Compound & Space group & Case & lab value & Method & Remark & Result \\
\hline
Mg4Bi2AsPO12 & Amm2, orthorhombic & - & - & r²SCAN+D3(BJ) & - & mean electronic dielectric constant ε_∞ 3.375; mean long-wavelength refractive index 1.837 \\
Nb3Ga & Pmmn, orthorhombic & - & Nb3Ga (Pm-3n): volume 17.21 Å³/atom (diffraction) & PET-OMAD-S (machine-learned potential) & - & V/N 17.0 A^3/atom \\
Ta3MoN4 & P-6m2, hexagonal & - & - & DFT-r2SCAN & - & formation enthalpy -1.10 eV atom⁻¹ \\
Sc2PbTiO6 & R3, rhombohedral & - & - & AM05 & - & mean electronic dielectric constant ε_∞ 6.159; mean long-wavelength refractive index 2.482; optical anisotropy Δn (n_e − n_o) -0.089 \\
Be3HgTe4 & P-43m, cubic & - & - & DFT-r2SCAN & - & V/N 25.6 A^3/atom \\
ordered InAs0.25P0.25Sb0.5 & Cm, monoclinic & - & - & rSCAN & doubtful: it includes the strain energy of another functional's geometry & formation energy referenced to the Cm phases of In2AsSb and In2PSb 1.708 meV/atom \\
NbMo3Al4 & Pm, monoclinic & - & - & DFT-r2SCAN & - & V/N 15.5 A^3/atom \\
chalcopyrite CdSnAs2 & I-42d & - & - & DFT-r2SCAN & - & lowest q = 0 optical phonon frequency ν_opt (minus sign if imaginary) 44.46 cm-1 \\
Na2LiBrI2 & Cmcm, orthorhombic & - & - & DFT-r2SCAN & - & average electron effective mass 0.31 m_e \\
La2Fe2MnRhSi4 & C222, orthorhombic & - & - & PET-OMat-S (machine-learned potential) & - & modulus of rigidity (Hill average) 66.10 GPa; Young's modulus (Voigt–Reuss–Hill average) 164.9 GPa; highest phonon frequency at q = 0 for the cell used in the calculation 403.9 cm-1; formation energy referenced to the I-4m2 phases of LaFeRhSi2 and LaFeMnSi2 5.236 meV/atom; isotropic Poisson ratio (VRH) 0.247; longitudinal wave speed c_L in a polycrystal 5.489 km/s \\
Cs2AuSb & Cmcm & - & - & DFT-r2SCAN & - & lattice parameter along the a axis 11.72 Å; b-axis length 7.986 Å; unit-cell parameter c 7.284 Å; crystallographic density D_x 5.695 g/cm^3; average nearest-neighbour interatomic distance 3.175 Å; Sb–neighbour distance averaged over the 2 closest atoms 2.661 Å \\
W5TaN6 & P3m1, trigonal & - & - & DFT-r2SCAN & - & density of states N(E) averaged over approximately E_F ± 0.4 eV 0.649 states/eV per atom \\
NbIrAgAl & F-43m, cubic & - & - & DFT-r2SCAN & without LO-TO splitting & highest phonon wavenumber at q = 0 (without LO–TO splitting) 254 cm-1 \\
Ba3P2O2Se6 & P-3m1, trigonal & -1.5% (0001) biaxial strain & - & DFT-PBEsol & - & calculated minimum direct band gap 0.758 eV \\
TlGaCl3F3 & P1, triclinic & - & - & DFT-PBEsol & doubtful & mean electronic dielectric constant ε_∞ 4.046; mean long-wavelength refractive index 2.011 \\
NbCoGa2 & P4/mmm, tetragonal & using the VCoGa2 cell parameters & - & DFT-r2SCAN & - & density of states N(E) averaged over approximately E_F ± 0.2 eV 0.372 states/eV per atom; mean carrier speed at the Fermi energy 5.124 10⁵ m/s; spin polarisation in the vicinity of the Fermi level 14.10 %; largest local spin magnetic moment μ_spin 0.618 μ_B \\